First-principles data

K2GeF6 [P-3m1], (10-10) surface, 9.7 Å film by HSE06@PBE => calculated lowest direct bandgap 8.333 eV
AlN3Sc2 [P-3m1], (10-10) surface, 10.8 Å thick film by PW91 => calculated lowest direct bandgap 1.018 eV
antifluorite Li2S [Fm-3m], (1 1 0) surface, 8.1 Å thick film by HSE06@PBE => calculated lowest direct bandgap 4.515 eV
NaO2Y [R-3m], (11-20) surface, 3.4 Å thick film by HSE06@PBE => calculated lowest direct bandgap 4.054 eV
3R-MoSe2 [R3m] by GLLB-SC => calculated lowest direct bandgap 1.856 eV [measured: MoSe2 (P63/mmc): smallest direct gap 1.42 eV (bulk)]
alpha-OSn, sheet, 4-layer slab by LDA => calculated lowest direct bandgap 1.729 eV [measured: bulk OSn (P4/nmm): smallest direct gap 2.27 eV]
wurtzite AlSb [P63mc], (10-10) surface, 11.3 Å thick film by PBE0@PBE => calculated lowest direct bandgap 2.278 eV [measured: AlSb (F-43m): smallest direct gap 2.22 eV (single crystal, 300 K, p-type, electroreflectance)]
F2Zn, (001) film, ≈8 Å thick, Zn → Mg substitution at the outermost Zn sites by LDA => calculated lowest direct bandgap 4.304 eV
Al3In2P5 [Imm2], (1 0 0) surface, 6.0 Å thick film by PBEsol => calculated lowest direct bandgap 0.749 eV
Al3PAsSb [P3m1] by LDA => calculated lowest direct bandgap 0.496 eV
HPSr2 [P3m1], (11-20) surface, 8.8 Å thick film by PBE => calculated lowest direct bandgap 1.407 eV
Si4C3Ge [Cm], (010) surface, 6.4 Å film by PBE => calculated lowest direct bandgap 1.126 eV
CdSeTeZn [R3m] by HSE06@PBE => calculated lowest direct bandgap 1.350 eV
Al2PAs [R3m], (11-20) surface, 6.0 Å film by HSEsol => calculated lowest direct bandgap 0.950 eV
FLuO [R-3m] by PBEsol => calculated lowest direct bandgap 5.003 eV
O4SiSn [Cmmm], (0 1 0) surface, 12.8 Å thick film by HSE06@PBE => calculated lowest direct bandgap 3.545 eV
Pb2SSe [R-3m] by HSE03 => calculated lowest direct bandgap 0.815 eV [measured: PbS0.5Se0.5 (alloy, Fm-3m): band gap 0.33 eV (300 K)]
H2Yb [Pnma], (1 0 0) surface, 11.3 Å thick film by HSE06 (remark: 4f levels left out) => calculated lowest direct bandgap 4.459 eV
AlAs3Ga2 [P3m1], (11-20) surface, 10.2 Å thick film by LDA => calculated lowest direct bandgap 1.102 eV
ferroelectric LiTaO3 [R3c], (11-20) surface, 5.1 Å film by LDA => calculated lowest direct bandgap 3.884 eV [measured: bulk LiTaO3 (R3c): smallest direct gap 4.9 eV (298 K)]
CaCl2 [Fm-3m] by HSE06@PBE => calculated lowest direct bandgap 6.434 eV [measured: CaCl2 (Pnnm): band gap 10.5 eV (single crystal, XPS and quantum yield)]
Zn3O2S [Imm2], (100) surface, 7.0 Å film by HSE06@PBE => calculated lowest direct bandgap 3.244 eV
GeTe [Ibam] by HSE06@PBE (remark: doubtful: the step to a band edge, which was taken from another method's bands, may not hold here) => calculated lowest direct bandgap 0.566 eV
S2Sn [I-42d], (1 1 0) surface, 6.5 Å thick film by PBE => calculated lowest direct bandgap 1.631 eV [measured: bulk S2Sn (P-3m1): smallest direct gap 2.88 eV (optical measurement)]